Ba4LaRu3O12 [C2/m], Mn substituting for Ru (site 1 of 2), 1 in 6; DFT (r2SCAN); electronic DOS in a window of about ±0.4 eV centered on the Fermi energy: 0.238 states/eV per atom; DOS spin polarization near EF: -61.77 %; net spin magnetisation per cell: 13 μB; maximum local spin moment: 2.522 μB
NbSn2 [I4/mmm, no. 139]; AM05 (remark: doubtful: it includes the strain energy of another functional's geometry); formation energy from the elements: -0.13 eV/atom
SrIr5Zn7 [C2], Ga substituting for Zn (next to 4 Ir and 6 Zn), 1 in 14; hybrid DFT (HSE06); substitutional energy: -0.47 eV
paratellurite (tellurium dioxide), Co on the Te site, substituted fraction x = 1/8; optPBE-vdW; net spin magnetisation per cell: 3 μB; maximum local spin moment: 1.959 μB
TaIr3 [R-3m], Zr substituting for Ta (site 1 of 2), 1 in 12; DFT-PBEsol; substitutional energy: -0.09 eV
Hf2Zr2NbN5 [Imm2]; hybrid DFT (HSE06); electronic DOS in a window of about ±0.2 eV centered on the Fermi energy: 0.306 states/eV per atom
Al6Au2Ba2Si3 [I4mm, no. 107], neutral Al vacancy defect (5-fold site), pure-element reservoirs, 26-atom supercell; PET-OMAD-S (machine-learned potential); defect formation enthalpy ΔHf: 0.96 eV
Bi2GeRh3 [Cmc21, no. 36], (100) surface plane, 17.4-Å-thick slab; DFT (r2SCAN); electronic DOS in a window of about ±0.2 eV centered on the Fermi energy: 0.583 states/eV per atom
B2 RuTi [Pm-3m, no. 221]; DFT (r2SCAN); a-axis lattice constant: 3.070 Å; density: 8.551 g cm⁻³; average nearest-neighbor distance: 2.658 Å; shortest nearest-neighbor distance: 2.658 Å [observed: a = 3.06 Å]
Ga2RhSc4Zn [R-3m, no. 166], neutral Ga on the Rh site, pure-element reservoirs, 32-atom supercell; DFT (LDA) (remark: doubtful: it includes the strain energy of another functional's geometry); defect formation enthalpy ΔHf: 0.38 eV
Fe4Ge [I4/m]; SevenNet-l3i5 (machine-learned potential) (remark: doubtful: it relaxed to a cell whose proportions differ from the given one's by over 8%); elastic tensor component C44: 92.75 GPa; VRH Poisson's ratio: 0.360; longitudinal sound speed in the polycrystalline material: 4.810 km s⁻¹; vt (polycrystal): 2.247 km s⁻¹; ΘD (elastic): 328.0 K
Cr8N [P42/mnm, no. 136], (100) surface plane, 8.2-Å-thick slab; HSE12; electronic DOS in a window of about ±0.2 eV centered on the Fermi energy: 0.449 states/eV per atom
NiRh3 [Pmmm, no. 47], (110) surface plane, 6.5-Å-thick slab; DFT (r2SCAN); calculated energy gap: 0.00 eV
As4BGa2In [Cm, no. 8]; DFT-PBEsol; volume: 21.6 Å³/atom
Al3Pt2Sr2 [C2/m, no. 12], (100) surface plane, 4.9-Å-thick slab; PET-OMat-S (machine-learned potential); specific surface energy: 0.77 J/m^2
CoMn [Pmma, no. 51], (100) surface plane, 5.8-Å-thick slab; MEAM (force field); specific surface energy: 1.63 J/m^2
TiRuNiAl [F-43m], Cu substituting for Ni, 1 in 8; DFT-PBEsol; substitutional energy: 0.82 eV
Zr4AsN2S [P-6m2], neutral S interstitial, 32-atom cell; DFT (r2SCAN); electronic DOS in a window of about ±0.4 eV centered on the Fermi energy: 0.378 states/eV per atom
MgPb6S7 [C2/m], (001) surface, 9.1 Å film; hybrid DFT (HSE06); calculated energy gap: 1.91 eV
MgScSe2 [P-3m1, no. 164], N on the Se site (next to 3 Mg and 3 Sc), substituted fraction x = 1/18; hybrid DFT (HSE06); substitutional energy: 0.68 eV
B2Fe6Si [Immm, no. 71], Os on the Fe site (10-fold site), substituted fraction x = 1/24; SOGGA (remark: doubtful: it includes the strain energy of another functional's geometry); substitutional energy: 0.69 eV
Fe5Ge3 [C2/c, no. 15], Mo on the Fe site (site 1 of 3), substituted fraction x = 1/20; PET-OMat-S (machine-learned potential); substitutional energy: 0.72 eV
La2AuCu [Pmn21]; TM (remark: doubtful: it includes the strain energy of another functional's geometry); formation energy from the elements: -0.38 eV/atom
K2Li2Se4Ti [C222, no. 21]; DFT (LDA) (remark: doubtful: it includes the strain energy of another functional's geometry); formation energy from the elements: -1.25 eV/atom
Mg5Cu4Zn [P4/mmm], (101) surface, 9.2 Å film; hybrid DFT (HSE06); work function Φ: 3.77 eV
BiHInRb [R3m, no. 160]; r2SCAN0; calculated largest spacing between adjacent energy levels near the Fermi level: 1.271 eV; calculated energy gap between occupied and unoccupied states: 1.271 eV
CFe2Sn2Y2 [C2/m, no. 12]; hybrid DFT (HSE06); calculated energy gap: 0.00 eV
Nb4V2Mo3 [P-3m1], (11-20) surface, 9.0 Å film; DFT (r2SCAN); work function Φ: 4.56 eV
Ba2TiO4 [P21/c], Bi substituting for Ba (8-fold site), 1 in 8; hybrid DFT (HSE06); calculated largest spacing between adjacent energy levels near the Fermi level: 2.332 eV; calculated energy gap between occupied and unoccupied states: 1.788 eV; net spin magnetisation per cell: 1 μB; maximum local spin moment: 0.185 μB
ordered Ge0.4Si0.6C [Imm2, no. 44]; r2SCAN+rVV10; a-axis lattice constant: 2.903 Å; length of lattice vector b: 2.934 Å; c-axis lattice parameter: 28.86 Å; density: 3.912 g cm⁻³; average nearest-neighbor distance: 1.872 Å; average layer spacing d_avg: 14.43 Å
Sc4CoCu3 [P4/mmm], (110) surface, 4.5 Å film; HISS; work function Φ: 3.51 eV
Cu10ScZr [Pmmm, no. 47], neutral Cu vacancy defect (site 1 of 5), pure-element reservoirs, 24-atom supercell; DFT-PBEsol; defect formation enthalpy ΔHf: 1.12 eV